r²SCAN predicts that Rh$_{2}$Ge (rhodium germanide) (space group I4/mmm, #139) has an energy of formation of -0.31 eV/atom.
r2SCAN+rVV10 predicts that KReO$_{4}$ (potassium rhenium oxide) (space group Cmcm, #63) has a volume of 17.6 Å³/atom. Experimentally, KReO4 (I41) has a volume of 16.84 Å³/atom (diffraction).
GGA-PBE gives Cr2BPS6 (space group P21/m) a volume of 20.6 Å³/atom.
r²SCAN gives HgZrTe$_{2}$ (mercury zirconium telluride) (space group P6$_{3}$/mmc, #194) a volume of 32.8 Å³/atom.
HSE predicts that AgAu4I5 (space group P-421m) has a calculated least direct gap of 2.19 eV.
r2SCAN+rVV10 predicts that Ge$_{2}$W$_{5}$As$_{2}$Te$_{10}$ (space group P$\bar{6}$m2, #187) has a net moment of 0.00 μB/atom.
r²SCAN gives Rh$_{7}$Ge (rhodium germanide) (space group P$\bar{6}$m2, #187) a net moment of 0.00 μB/atom.
r²SCAN predicts that Li4PdCdGe2 (space group R3m) has a net moment of 0.00 μB/atom.
r2SCAN+rVV10 predicts that Rb$_{2}$CdPdCl$_{6}$ (rubidium cadmium palladium chloride) (space group Fm$\bar{3}$m, #225) has a density of 3.82 g/cm³ and a cohesive energy of 3.10 eV/atom.
AFQMC on cohesion (against r2SCAN) gives CaCN$_{2}$ (space group Pnnm, #58) a correction by AFQMC to the cohesive energy of -0.12 eV per atom.
GGA-PBE gives Ta5GeB2 (space group I4/mcm) a density of 14.44 g/cm³, an energy above competing phases of -43 meV/atom, a cohesive energy of 7.71 eV/atom and a states at Fermi level of 0.34 per eV per atom.
r2SCAN+rVV10 predicts that Nd$_{4}$C$_{6}$H$_{3}$ (space group I$\bar{4}$3d, #220) has a density of 6.61 g/cm³, an energy above competing phases of 149 meV/atom and a states at Fermi level of 0.50 per eV per atom.